First-principles data

Compound  Space group  System  Theory  Remark  Result  experiment
Ga6AlSb3As4  R3m  -  PET-OMat-S (machine-learned potential)  -  cell volume per atom 26.4 Å³/atom  -
Ti3ZrO8  Pmm2  -  DFT (PBEsol)  doubtful  hole effective mass mh* harmonically averaged over directions 1.461 m0  -
In2MoO6  P42/mnm  -  CHGNet 0.3.0 (machine-learned potential)  -  cell volume per atom 12.8 Å³/atom  -
Mg2MnGaAl2  C2/m  -  DFT (PBE)  -  ΔEf -0.14 eV/atom  -
PbHgSe2  P3m1  -  PET-OMAD-S (machine-learned potential)  -  ΔEf -0.23 eV/atom  -
zinc-blende GaSb  F-43m  -  r2SCAN meta-GGA  -  VRH shear modulus G 31.88 GPa; polycrystalline Young's modulus (Hill) 79.45 GPa; elastic stiffness constant C11 83.50 GPa; elastic stiffness constant C12 36.41 GPa; elastic stiffness constant C44 39.06 GPa  shear modulus 34.2 GPa (isotropic average of measured elastic constants), Young's modulus 76 GPa (cubic, 298 K), C11 88.39 GPa (298 K, ultrasonic wave velocities), C12 40.27 GPa (zinc blende, 300 K), C44 43.3 GPa (cubic, 298 K)
cadmium selenide  P63/mmc  -  PBE+D3(BJ)  doubtful  density of electronic states g(E) within roughly 0.4 eV on either side of the Fermi level 0.047 states/eV per atom  -
Ag3Cu5O4  Cm  ε_[001] = -0.8%, uniaxial  PET-MAD-S 1.6+D3(BJ) (machine-learned potential)  -  cell volume per atom 14.1 Å³/atom  -
Li5AgO2S  P4/mmm  +0.75% uniaxial strain along [100]  r2SCAN meta-GGA  -  hole effective mass mh* harmonically averaged over directions 1.157 m0  -
ZrGe2S2O4  P1  -  DFT (PBEsol)  -  hole effective mass mh* harmonically averaged over directions 1.733 m0  -
BiAlO3  Cm  -  MACE-MPA-0 (machine-learned potential)  -  cell volume per atom 13.5 Å³/atom  -
orthorhombic silver difluoride  -  +1% (001) biaxial strain  DFT-LDA  -  calculated bandgap 0.00 eV  unstrained AgF2 (alpha-AgF2, Pbca): band gap 2.2 eV (ceramic, spectroscopic ellipsometry)
rock-salt germanium carbide  Fm-3m  -  CHGNet 0.3.0 (machine-learned potential)  -  VRH shear modulus G 91.72 GPa; polycrystalline Young's modulus (Hill) 248.6 GPa; elastic stiffness constant C11 358.4 GPa; elastic stiffness constant C12 249.4 GPa; elastic stiffness constant C44 130.0 GPa; Hill-averaged Poisson ratio 0.355  -
8H-silicon carbide  -  ε = +1.5% along [11-20], all other strain components zero  r2SCAN meta-GGA  -  hole effective mass mh* harmonically averaged over directions 0.536 m0  SiC (6H, P63mc): hole mass 1 m_e (p-type, Hall measurements)
WMoSe2Te2  P3m1  +2.25% shear strain between [11-20] and [0001]  PBE+D3(BJ)  doubtful: the differences between the cells may be largely numerical noise or rounding  electron effective mass m* 0.47 m0  -
LiNbO3-type zinc metagermanate  -  (0001) biaxial strain, ε∥ = +2%, ε⊥ = 0  HSE06@PBE  -  calculated lowest direct band-gap energy E_dir 3.050 eV  -
Co2NBr  P3m1  -  DFT (PBEsol)  doubtful  density of electronic states g(E) within roughly 0.2 eV on either side of the Fermi level 0.994 states/eV per atom; ⟨vF⟩ 1.746 10⁵ m/s; DOS spin polarization near EF -13.48 %; largest local magnetic moment (spin contribution) 1.492 Bohr magnetons  -
Sc2Al2C2Si  R3m  -  SevenNet-0 (machine-learned potential)  -  frequency of the lowest Γ-point optical mode (negative values denote imaginary frequencies) 75.56 cm-1  -
lonsdaleite germanium  -  (0001) biaxial strain, ε∥ = +3.6%, ε⊥ = 0  DFT (PBEsol)  -  average nearest-neighbor distance 2.503 Å; shortest bond length from Ge to its first coordination sphere 2.503 Å; longest Ge–X distance (X = first-shell neighbor) 2.526 Å  -
Mg2Cd2HgTe5  P3m1  -  DFT (PBE)  -  calculated lowest direct band-gap energy E_dir 0.316 eV  -
YGaAlN3  Cm  -  MACE-MPA-0 (machine-learned potential)  without LO-TO splitting  highest Γ-point phonon frequency 675 cm-1  -
In3SbAs2  P3m1  -  DFT (PBEsol)  -  ρ 5.622 g/cc; average nearest-neighbor distance 2.665 Å; lattice parameter along the a axis 4.409 Å; lattice parameter c 10.81 Å; mean bond length between the Sb site and its 4 nearest neighbours 2.775 Å  -
Pb3Sn2TiO9  Pm  -  r2SCAN meta-GGA  -  electron effective mass m* 0.45 m0  -
Al4PSb3  Pmm2  -  MACE-MPA-0+D3(BJ) (machine-learned potential)  -  cell volume per atom 26.3 Å³/atom  -
L12 LaPd3  Pm-3m  -  r2SCAN+SOC  -  B0 119 GPa  -
Mo2S2SeTe  P3m1  ε_[0001] = +2%, uniaxial  PET-MAD-S 1.6+D3(BJ) (machine-learned potential)  -  cell volume per atom 20.5 Å³/atom  -
SnSiC2  P63mc  ε_[0001] = -0.5%, uniaxial  DFT (PBE)  -  cell volume per atom 13.3 Å³/atom  -
LaLuFe2O6  R32  -  DFT (PBEsol)  -  cell volume per atom 10.7 Å³/atom  -
AlTaO4  Cmmm  at 6 GPa  PET-OMAD-S (machine-learned potential)  without LO-TO splitting  highest Γ-point phonon frequency 861 cm-1  -
GaAl3P4  Cc  -  PBE0@PBE  -  calculated bandgap 2.92 eV  -
LuInO3  Pnma  -  mBJ  -  calculated lowest direct band-gap energy E_dir 4.294 eV  -
Mg3CdZn4O8  Pm  -  r2SCANh  -  calculated lowest direct band-gap energy E_dir 2.220 eV  -